r2SCAN gives orthorhombic MnSr$_{2}$O$_{3}$ (No. 71) (remark: without LO-TO splitting) a highest Γ-point phonon frequency of 535 1/cm.
PBEsol gives tetragonal Co$_{2}$RuFeZr$_{2}$Sc$_{2}$ (No. 107) (+2.4% biaxial strain in the (001) plane, other dimensions held) (remark: without LO-TO splitting) a highest Γ-point phonon frequency of 298 1/cm.
r2SCAN+rVV10 gives SnPbSi2S6 (P312) (remark: without LO-TO splitting) a highest Γ-point phonon frequency of 560 1/cm.
PBEsol predicts that Sr3TiAl2O9 (P-3m1) (+0.5% biaxial strain in the (0001) plane) (remark: without LO-TO splitting) has a highest Γ-point phonon frequency of 744 1/cm.
rVV10 gives Hf3SSe2Te3 (P3m1) (-4.5% biaxial strain in the (0001) plane) (remark: without LO-TO splitting) a highest Γ-point phonon frequency of 300 1/cm.
HSE12s predicts that tetragonal SnZn$_{2}$AuCa (No. 107) (remark: without LO-TO splitting) has a highest Γ-point phonon frequency of 167 1/cm.
r2SCAN gives trigonal HgKCsF$_{6}$ (No. 156) (on the lattice of CsRbHgF6) (remark: without LO-TO splitting) a highest Γ-point phonon frequency of 450 1/cm.
PBEsol gives Pt8Pd2ZnHg (I4/mmm) (on the lattice of Pt8Ni2ZnHg) (remark: without LO-TO splitting) a highest Γ-point phonon frequency of 235 1/cm.
HSE06 predicts that PtZn2Ge (P63/mmc) (remark: without LO-TO splitting) has a highest Γ-point phonon frequency of 216 1/cm.
PET-MAD-S 1.6 (machine-learned potential) predicts that orthorhombic Ga$_{5}$P$_{4}$Sb (No. 44) (+1% biaxial strain in the (100) plane) (remark: without LO-TO splitting) has a highest Γ-point phonon frequency of 366 1/cm.
r2SCAN predicts that tetragonal Al$_{4}$NAs$_{2}$Sb (No. 82) (remark: without LO-TO splitting) has a highest Γ-point phonon frequency of 559 1/cm.
r2SCAN gives tetragonal Li$_{2}$AgPS$_{4}$ (No. 121) (+6.75% shear strain between [100] and [001]) (remark: without LO-TO splitting) a highest Γ-point phonon frequency of 529 1/cm.
r2SCAN gives CsRb2MnO4 (I-4) (on the lattice of CsRb2ReO4) (remark: without LO-TO splitting) a highest Γ-point phonon frequency of 806 1/cm.
PET-OMAD-S+D3(BJ) (machine-learned potential) gives trigonal SiBiSe$_{3}$ (No. 162) (on the lattice of SiBiTe3) (remark: without LO-TO splitting) a highest Γ-point phonon frequency of 525 1/cm.
Stillinger-Weber (force field) predicts that orthorhombic Cd$_{2}$STe (No. 31) (at 2 GPa) (remark: without LO-TO splitting) has a highest Γ-point phonon frequency of 370 1/cm.
r2SCAN predicts that tetragonal TiHfSi (No. 129) (+2.4% uniaxial strain along [110]) (remark: without LO-TO splitting) has a highest Γ-point phonon frequency of 362 1/cm.
r2SCAN gives monoclinic TaLu$_{2}$LiO$_{6}$ (No. 14) (on the lattice of LiLa2TaO6) (remark: without LO-TO splitting) a highest Γ-point phonon frequency of 718 1/cm.
PET-OMat-S (machine-learned potential) gives B2 CoAl (Pm-3m) (+1.5% shear strain between [001] and [110]) (remark: without LO-TO splitting) a highest Γ-point phonon frequency of 337 1/cm.
r2SCAN gives monoclinic Al$_{3}$Ga$_{2}$InAs$_{4}$Sb$_{2}$ (No. 8) (-1.5% uniaxial strain along [100]) (remark: without LO-TO splitting) a highest Γ-point phonon frequency of 361 1/cm.
rVV10 predicts that gamma-InSe (No. 160) (remark: without LO-TO splitting) has a highest Γ-point phonon frequency of 211 1/cm. Experimentally, it has a highest zone-centre phonon of 227 cm⁻¹ (gamma (layered), Raman).
MACE-MPA-0 (machine-learned potential) predicts that tetragonal AlGaLi$_{2}$Se$_{4}$ (No. 121) (remark: without LO-TO splitting) has a highest Γ-point phonon frequency of 356 1/cm.
HSEsol gives tetragonal CrTa$_{5}$ (No. 123) (remark: without LO-TO splitting) a highest Γ-point phonon frequency of 239 1/cm.
r2SCAN gives rhombohedral GaIn$_{4}$As$_{3}$Sb$_{2}$ (No. 160) (at 3 GPa) (remark: without LO-TO splitting) a highest Γ-point phonon frequency of 234 1/cm.
MACE-MPA-0 (machine-learned potential) gives tetragonal Pt$_{3}$WMg$_{2}$ (No. 123) (remark: without LO-TO splitting) a highest Γ-point phonon frequency of 280 1/cm.